Crystal; Space group; experiment; Functional; Remark; Result
FeZnO2; P4/mmm; -; HSEsol; -; magnetic moment per atom 1.01 μ_B/atom
Mg2ZrGeO6; R3; -; vdW-DF-cx; doubtful: it includes the strain energy of another functional's geometry; formation energy from the elements -2.77 eV/atom
Pb3ZrTi2O9; Pm; -; hybrid DFT (HSE06); -; calculated bandgap energy 3.31 eV
LiNbO3-type manganese metastannate; -; -; DFT (r2SCAN); -; magnetic moment per atom 0.00 μ_B/atom
orthorhombic platinum silicide; Pnma; volume = 14.95 Å³/atom (diffraction); DFT (PBE); -; volume per atom 15.4 Å^3/atom
WMo2; Fmmm; -; DFT (r2SCAN); -; volume per atom 15.8 Å^3/atom
GaIn2Cu3O6; P-3m1; -; DFT (PBEsol); -; bulk modulus B_0 141 GPa
Cu; Fm-3m; volume = 11.83 Å³/atom (diffraction); DFT (r2SCAN); -; volume per atom 11.5 Å^3/atom